Simulation summary

Compound  Symmetry  Theory  Calculated band gap [eV]  expt.
monoclinic HfLaMoS10TaW2  #11  HSE06  1.1  -
monoclinic HgO40Si8Sr23  #3  DD-RSH-CAM with spin-orbit coupling  6.0  -
orthorhombic S2Sc2Te  #70  r²SCAN  0.2  -
orthorhombic MoSe4W  #40  HSE06  1.7  Mo0.5W0.5Se2 (monolayer, P63/mmc): optical gap = 1.57 eV (monolayer, 300 K, photoluminescence)
tetragonal BaFe2Sb2Sc4  #123  r²SCAN  0.0  -
triclinic N8Na8SrW2Zn  #1  HSE06  2.6  -
CsSr3Ni8Ge2As6  P4/mmm  r²SCAN  0.0  -
triclinic O7P2V  #2  r2SCAN+U  1.3  -